Calculations on ZnHfTeO6 (P-31c) with HSE06 yield a calculated direct gap E_g^dir of 4.16 eV, a calculated energy gap including spin-orbit interaction of 4.12 eV and a calculated E_g^dir (with SOC) of 4.17 eV.
With HSE06, we obtain for PbSnAt4 (P2/m) a calculated direct gap E_g^dir of 1.77 eV, a calculated energy gap including spin-orbit interaction of 0.79 eV and a calculated E_g^dir (with SOC) of 0.79 eV.
Calculations on C18H14Te (C2/c) with HSE06 yield a calculated direct gap E_g^dir of 3.27 eV, a calculated energy gap including spin-orbit interaction of 3.28 eV and a calculated E_g^dir (with SOC) of 3.29 eV.
Calculations on BaCuTiS3 (Cmcm) with HSE06 yield a calculated direct gap E_g^dir of 2.08 eV.
With HSE06, we obtain for SrHAsO4 (P2/c) a calculated direct gap E_g^dir of 5.64 eV and a calculated energy gap including spin-orbit interaction of 5.64 eV.
With HSE06, we obtain for SrAg5F8 (I-4m2) a calculated direct gap E_g^dir of 1.02 eV.
Calculations on KCu4AsS4 (P2_1) with HSE06 yield a calculated direct gap E_g^dir of 2.29 eV and a calculated energy gap including spin-orbit interaction of 2.22 eV.
With r²SCAN+rVV10, we obtain for Cs6AgAu2I3 (C2/m) a calculated direct gap E_g^dir of 2.09 eV and a calculated energy gap including spin-orbit interaction of 2.04 eV.
With HSE06, we obtain for Rb2PoSe4 (C2/m) a calculated direct gap E_g^dir of 1.88 eV, a calculated energy gap including spin-orbit interaction of 1.56 eV and a calculated E_g^dir (with SOC) of 1.82 eV.
Calculations on C4H9ClO2S (P2_1/c) with r²SCAN+rVV10 yield a calculated direct gap E_g^dir of 5.04 eV.
With HSE06, we obtain for Cs2Sb2B2O7 (P-3m1) a calculated direct gap E_g^dir of 4.43 eV, a calculated energy gap including spin-orbit interaction of 4.18 eV and a calculated E_g^dir (with SOC) of 4.42 eV.
With HSE06, we obtain for Rb2ThI4Br2 (C2/m) a calculated direct gap E_g^dir of 3.99 eV, a calculated energy gap including spin-orbit interaction of 3.86 eV and a calculated E_g^dir (with SOC) of 3.86 eV.
With HSE06, we obtain for TiSbSe3 (Pnma) a calculated direct gap E_g^dir of 0.92 eV.
With HSE06, we obtain for K3LuV2O8 (P-3m1) a calculated direct gap E_g^dir of 5.11 eV and a calculated energy gap including spin-orbit interaction of 4.98 eV.
Calculations on Rb2KInF6 (I4/m) with HSE06 yield a calculated direct gap E_g^dir of 7.81 eV and a calculated energy gap including spin-orbit interaction of 7.63 eV.
Calculations on SrMo3O6(PO4)2 (P2_1/m) with HSE06 yield a calculated direct gap E_g^dir of 2.26 eV.
With HSE06, we obtain for Rb6CaI8 (R-3) a calculated direct gap E_g^dir of 4.76 eV, a calculated energy gap including spin-orbit interaction of 4.42 eV and a calculated E_g^dir (with SOC) of 4.42 eV.
Calculations on NaCoPaO4 (Imma) with HSE06 yield a calculated direct gap E_g^dir of 4.42 eV and a calculated energy gap including spin-orbit interaction of 4.26 eV.
With HSE06, we obtain for Cs2Ba2TeO6 (C2/m) a calculated direct gap E_g^dir of 3.67 eV, a calculated energy gap including spin-orbit interaction of 3.67 eV and a calculated E_g^dir (with SOC) of 3.67 eV.
Calculations on NaAcTc2O8 (I-4) with HSE06 yield a calculated direct gap E_g^dir of 1.78 eV.
With HSE06, we obtain for SrBiAlS4 (P21/m) a calculated direct gap E_g^dir of 2.70 eV, a calculated energy gap including spin-orbit interaction of 2.20 eV and a calculated E_g^dir (with SOC) of 2.27 eV.
With HSE06, we obtain for Cs3NaU3Se8 (R-3m) a calculated direct gap E_g^dir of 2.32 eV.
Calculations on BaIrF6 (R-3m) with HSE06 yield a calculated direct gap E_g^dir of 2.15 eV.
With HSE06, we obtain for BiGaAl2Se6 (C2/c) a calculated direct gap E_g^dir of 2.66 eV, a calculated energy gap including spin-orbit interaction of 1.96 eV and a calculated E_g^dir (with SOC) of 1.96 eV.
Calculations on Cu3(PO4)2 (R3) with HSE06 yield a calculated direct gap E_g^dir of 3.52 eV.
When Li2BaSnSe4 (I-42m) is measured, the band gap is 2.18 eV (tetragonal) and the band gap is 2.18 eV (powder). With r²SCAN+rVV10, we obtain for Li2BaSnSe4 (I-42m) a calculated direct gap E_g^dir of 2.06 eV and a calculated energy gap including spin-orbit interaction of 2.05 eV.
With HSE06, we obtain for KLiSr2Cl6 (R3) a calculated direct gap E_g^dir of 6.80 eV and a calculated energy gap including spin-orbit interaction of 6.78 eV.
With HSE06, we obtain for Na2P2S6 (P2_1/m) a calculated direct gap E_g^dir of 3.20 eV and a calculated energy gap including spin-orbit interaction of 3.14 eV.
With HSE06, we obtain for KLiMnI4 (I-4) a calculated direct gap E_g^dir of 4.06 eV and a calculated energy gap including spin-orbit interaction of 3.88 eV.
Calculations on MgZnSnF6 (P312) with GW (G0W0@r²SCAN) yield a calculated direct gap E_g^dir of 7.10 eV, a quasiparticle weight at the valence band maximum of 0.81, a quasi-particle pole strength at the conduction band bottom of 0.85, a calculated energy gap including spin-orbit interaction of 6.76 eV and a calculated E_g^dir (with SOC) of 7.07 eV.
Calculations on nitratine (NaNO3) with HSE06 yield a calculated direct gap E_g^dir of 5.45 eV and a calculated energy gap including spin-orbit interaction of 5.16 eV.
Calculations on CsUBr6 (R-3m) with HSE06 yield a calculated direct gap E_g^dir of 2.77 eV.